{"compound": "B1 strontium monoxide", "method": "r2SCAN+D3(BJ)", "Poisson's ratio (Voigt–Reuss–Hill average)": 0.235, "longitudinal sound velocity vl (polycrystalline) [km/s]": 5.958, "vt (polycrystal) [km/s]": 3.505, "elastic Debye temperature θD [K]": 449.2, "experiment": "Poisson's ratio 0.235 (isotropic average of measured elastic constants), longitudinal speed of sound 5.771 km/s (rock salt, single crystal, 298 K, Hill average from single-crystal constants, ultrasonic pulse), transverse speed of sound 3.49 km/s (240 K, Hill average of single-crystal elastic constants), Debye temperature 437.8 K (rock salt, 298 K, from elastic constants, Hill average of single-crystal elastic constants, ultrasonic pulse)"}
{"compound": "zinc-blende TiC", "space_group": "F-43m", "method": "PBEsol", "Poisson's ratio (Voigt–Reuss–Hill average)": 0.408, "longitudinal sound velocity vl (polycrystalline) [km/s]": 7.522, "vt (polycrystal) [km/s]": 2.962, "elastic Debye temperature θD [K]": 426.4, "experiment": "TiC (Fm-3m): Poisson's ratio 0.19, longitudinal speed of sound 10.12 km/s (ceramic, ultrasonic pulse-echo), transverse speed of sound 6.1 km/s (ceramic, 96% dense, pulse-echo ultrasonic), Debye temperature 940 K (from elastic constants, per gram-atom basis, average or preferred value)"}
{"compound": "lanthanum hexaboride (LaB6)", "space_group": "No. 221", "method": "LDA", "Poisson's ratio (Voigt–Reuss–Hill average)": 0.198, "longitudinal sound velocity vl (polycrystalline) [km/s]": 8.814, "vt (polycrystal) [km/s]": 5.409, "elastic Debye temperature θD [K]": 829.8, "experiment": "Poisson's ratio 0.2, Debye temperature 885 K"}
{"compound": "NaCl-type lithium iodide", "method": "PBE", "Poisson's ratio (Voigt–Reuss–Hill average)": 0.219, "longitudinal sound velocity vl (polycrystalline) [km/s]": 3.045, "vt (polycrystal) [km/s]": 1.826, "elastic Debye temperature θD [K]": 198.9, "experiment": "Poisson's ratio 0.261 (rock salt, single crystal, 295 K, Hill average of single-crystal constants, ultrasonic pulse), longitudinal speed of sound 2.844 km/s (NaCl structure, polycrystal, derived from elastic constants and density, VRH average), transverse speed of sound 1.609 km/s (NaCl structure, polycrystal, derived from elastic constants and density, VRH average), Debye temperature 200 K (from the low-temperature heat capacity)"}
{"compound": "zinc-blende tin monocarbide", "space_group": "No. 216", "method": "PBE", "Poisson's ratio (Voigt–Reuss–Hill average)": 0.217, "empirically predicted hardness HV [GPa]": 12.83, "longitudinal sound velocity vl (polycrystalline) [km/s]": 5.974, "vt (polycrystal) [km/s]": 3.591, "elastic Debye temperature θD [K]": 464.8}
{"compound": "yttrium hexaboride (YB6)", "space_group": "No. 221", "method": "r2SCAN+rVV10", "Poisson's ratio (Voigt–Reuss–Hill average)": 0.293, "longitudinal sound velocity vl (polycrystalline) [km/s]": 8.909, "vt (polycrystal) [km/s]": 4.820, "elastic Debye temperature θD [K]": 749.8, "experiment": "Debye temperature 706 K (CaB6-type cubic, single crystal, calorimetric, low-temperature specific heat)"}
{"compound": "aluminium arsenide (AlAs)", "method": "PBE+D3(BJ)", "Poisson's ratio (Voigt–Reuss–Hill average)": 0.265, "empirically predicted hardness HV [GPa]": 6.033, "longitudinal sound velocity vl (polycrystalline) [km/s]": 5.853, "vt (polycrystal) [km/s]": 3.309, "elastic Debye temperature θD [K]": 384.2, "experiment": "Poisson's ratio 0.3 (zincblende), Knoop hardness 5 GPa, longitudinal speed of sound 5.7 km/s (approximate, derived from GaAs/AlAs superlattice line frequencies with elastic model, along growth axis, Raman folded acoustic phonons), Debye temperature 416 K (single crystal)"}
{"compound": "half-Heusler TiNiSi", "method": "r²SCAN", "Poisson's ratio (Voigt–Reuss–Hill average)": 0.245, "longitudinal sound velocity vl (polycrystalline) [km/s]": 7.689, "vt (polycrystal) [km/s]": 4.469, "elastic Debye temperature θD [K]": 609.9}
{"compound": "CaTaO3", "space_group": "Pm-3m", "method": "PBEsol", "Poisson's ratio (Voigt–Reuss–Hill average)": 0.369}
{"compound": "scandium indium oxide ScInO3", "space_group": "No. 221", "method": "r²SCAN", "Poisson's ratio (Voigt–Reuss–Hill average)": 0.356, "longitudinal sound velocity vl (polycrystalline) [km/s]": 6.210, "vt (polycrystal) [km/s]": 2.938, "elastic Debye temperature θD [K]": 418.6}
{"compound": "zinc-blende gallium mononitride", "method": "PBE", "Poisson's ratio (Voigt–Reuss–Hill average)": 0.248, "empirically predicted hardness HV [GPa]": 15.59, "longitudinal sound velocity vl (polycrystalline) [km/s]": 7.225, "vt (polycrystal) [km/s]": 4.181, "elastic Debye temperature θD [K]": 607.4, "experiment": "Knoop hardness 1830 kgf/mm² (zincblende); GaN (P63mc): Poisson's ratio 0.18 (single crystal, 298 K), transverse speed of sound 4.44 km/s (from the single-crystal elastic constants), Debye temperature 600 K (298 K); GaN (wurtzite, P63mc): longitudinal speed of sound 8 km/s"}
{"compound": "magnesium zinc oxide Mg3ZnO4", "space_group": "No. 221", "method": "PBEsol", "Poisson's ratio (Voigt–Reuss–Hill average)": 0.228, "longitudinal sound velocity vl (polycrystalline) [km/s]": 8.439, "vt (polycrystal) [km/s]": 5.008, "elastic Debye temperature θD [K]": 781.1}
{"compound": "galena (lead monosulfide)", "method": "PBEsol", "Poisson's ratio (Voigt–Reuss–Hill average)": 0.266, "longitudinal sound velocity vl (polycrystalline) [km/s]": 3.667, "vt (polycrystal) [km/s]": 2.070, "elastic Debye temperature θD [K]": 232.5, "experiment": "Poisson's ratio 0.28 (300 K, ultrasonic pulse-echo), longitudinal speed of sound 3450 m/s (300 K, ultrasonic pulse-echo), transverse speed of sound 1910 m/s (NaCl type), Debye temperature 227 K (200 K, calorimetric)"}
{"compound": "Ni3Si", "space_group": "Pm-3m", "method": "PW91", "Poisson's ratio (Voigt–Reuss–Hill average)": 0.293, "longitudinal sound velocity vl (polycrystalline) [km/s]": 6.633, "vt (polycrystal) [km/s]": 3.589, "elastic Debye temperature θD [K]": 539.3}
{"compound": "chromium indium nitride Cr3InN4", "space_group": "No. 221", "method": "PBE", "remark": "not the ground state", "Poisson's ratio (Voigt–Reuss–Hill average)": 0.254, "longitudinal sound velocity vl (polycrystalline) [km/s]": 7.464, "vt (polycrystal) [km/s]": 4.287, "elastic Debye temperature θD [K]": 652.4}
{"compound": "silicon diarsenide (SiAs2)", "space_group": "No. 205", "system": "on the lattice of SiP2", "method": "PBEsol", "Poisson's ratio (Voigt–Reuss–Hill average)": 0.298, "longitudinal sound velocity vl (polycrystalline) [km/s]": 6.960, "vt (polycrystal) [km/s]": 3.735, "elastic Debye temperature θD [K]": 499.5}
{"compound": "zinc-blende GaAs", "space_group": "F-43m", "method": "PBEsol", "Poisson's ratio (Voigt–Reuss–Hill average)": 0.243, "empirically predicted hardness HV [GPa]": 6.528, "longitudinal sound velocity vl (polycrystalline) [km/s]": 4.902, "vt (polycrystal) [km/s]": 2.857, "elastic Debye temperature θD [K]": 333.4, "experiment": "Poisson's ratio 0.25, Knoop hardness 7.35 GPa (50 g load), longitudinal speed of sound 5.24 km/s, transverse speed of sound 3.35 km/s (single crystal, 300 K, piezoelectrically active shear mode), Debye temperature 348 K (zinc blende, from elastic constants)"}
{"compound": "A15 trichromium silicide", "method": "r²SCAN", "Poisson's ratio (Voigt–Reuss–Hill average)": 0.237, "longitudinal sound velocity vl (polycrystalline) [km/s]": 8.547, "vt (polycrystal) [km/s]": 5.018, "elastic Debye temperature θD [K]": 739.4, "experiment": "Poisson's ratio 0.286; Cr3Si (Pm-3n): Debye temperature 439 K (film, from parallel-resistor fit to resistivity curve, Bloch-Grüneisen resistivity fit)"}
{"compound": "barium lead titanium oxide BaPbTi2O6", "space_group": "No. 225", "method": "r²SCAN", "Poisson's ratio (Voigt–Reuss–Hill average)": 0.252, "longitudinal sound velocity vl (polycrystalline) [km/s]": 6.844, "vt (polycrystal) [km/s]": 3.939, "elastic Debye temperature θD [K]": 561.7}
{"compound": "B2 potassium iodide", "method": "PBE", "Poisson's ratio (Voigt–Reuss–Hill average)": 0.315, "experiment": "KI (Fm-3m): Poisson's ratio 0.3"}
{"compound": "L12 TiNi3", "method": "r²SCAN", "Poisson's ratio (Voigt–Reuss–Hill average)": 0.283, "longitudinal sound velocity vl (polycrystalline) [km/s]": 6.675, "vt (polycrystal) [km/s]": 3.674, "elastic Debye temperature θD [K]": 541.4}
{"compound": "ZrPdSn", "space_group": "F-43m", "method": "MS2", "Poisson's ratio (Voigt–Reuss–Hill average)": 0.294, "longitudinal sound velocity vl (polycrystalline) [km/s]": 5.109, "vt (polycrystal) [km/s]": 2.760, "elastic Debye temperature θD [K]": 332.0}
{"compound": "rock-salt strontium monotelluride", "method": "r²SCAN", "Poisson's ratio (Voigt–Reuss–Hill average)": 0.236, "longitudinal sound velocity vl (polycrystalline) [km/s]": 3.702, "vt (polycrystal) [km/s]": 2.177, "elastic Debye temperature θD [K]": 214.0}
{"compound": "cubic ZrO2", "space_group": "Fm-3m", "method": "PBE", "Poisson's ratio (Voigt–Reuss–Hill average)": 0.290, "longitudinal sound velocity vl (polycrystalline) [km/s]": 8.023, "vt (polycrystal) [km/s]": 4.361, "elastic Debye temperature θD [K]": 648.3, "experiment": "Poisson's ratio 0.32 (cubic); ZrO2 (phase not stated): longitudinal speed of sound 7020 m/s (ceramic, sample density 5.70 g/cm3), transverse speed of sound 3660 m/s, or 3.66 km/s (ceramic, sample density 5.70 g/cm3)"}
{"compound": "Ti-Zn compound Ti3Zn", "space_group": "No. 221", "system": "on the lattice of Ti3Au", "method": "PBEsol", "Poisson's ratio (Voigt–Reuss–Hill average)": 0.281, "longitudinal sound velocity vl (polycrystalline) [km/s]": 5.640, "vt (polycrystal) [km/s]": 3.115, "elastic Debye temperature θD [K]": 408.1}
{"compound": "VCoSi", "space_group": "F-43m", "method": "PBEsol", "Poisson's ratio (Voigt–Reuss–Hill average)": 0.272, "longitudinal sound velocity vl (polycrystalline) [km/s]": 7.771, "vt (polycrystal) [km/s]": 4.347, "elastic Debye temperature θD [K]": 615.1, "harmonic average of the effective mass of holes over crystal directions [mₑ]": 0.669}
{"compound": "B1 scandium(III) nitride", "method": "PBEsol", "Poisson's ratio (Voigt–Reuss–Hill average)": 0.189, "longitudinal sound velocity vl (polycrystalline) [km/s]": 10.02, "vt (polycrystal) [km/s]": 6.202, "elastic Debye temperature θD [K]": 912.1, "experiment": "Debye temperature 721 K"}
{"compound": "Mo3TlN", "space_group": "Pm-3m", "method": "r²SCAN", "Poisson's ratio (Voigt–Reuss–Hill average)": 0.284, "longitudinal sound velocity vl (polycrystalline) [km/s]": 5.969, "vt (polycrystal) [km/s]": 3.279, "elastic Debye temperature θD [K]": 444.9}
{"compound": "cesium tungsten iodide Cs2WI6", "space_group": "No. 225", "method": "PBEsol", "Poisson's ratio (Voigt–Reuss–Hill average)": 0.279, "longitudinal sound velocity vl (polycrystalline) [km/s]": 1.950, "vt (polycrystal) [km/s]": 1.079, "elastic Debye temperature θD [K]": 105.2}
{"compound": "zinc-blende aluminum monophosphide", "space_group": "No. 216", "method": "r²SCAN", "Poisson's ratio (Voigt–Reuss–Hill average)": 0.260, "empirically predicted hardness HV [GPa]": 7.854, "longitudinal sound velocity vl (polycrystalline) [km/s]": 8.260, "vt (polycrystal) [km/s]": 4.706, "elastic Debye temperature θD [K]": 569.1, "experiment": "microindentation hardness 5.5 GPa, Debye temperature 687 K (300 K)"}
{"compound": "hafnium molybdenum carbide Hf3MoC4", "space_group": "No. 221", "method": "r²SCAN", "Poisson's ratio (Voigt–Reuss–Hill average)": 0.209, "longitudinal sound velocity vl (polycrystalline) [km/s]": 6.717, "vt (polycrystal) [km/s]": 4.072, "elastic Debye temperature θD [K]": 587.9}
{"compound": "GeSiO4", "space_group": "No. 216", "method": "r²SCAN", "Poisson's ratio (Voigt–Reuss–Hill average)": 0.358, "longitudinal sound velocity vl (polycrystalline) [km/s]": 9.024, "vt (polycrystal) [km/s]": 4.239, "elastic Debye temperature θD [K]": 535.2}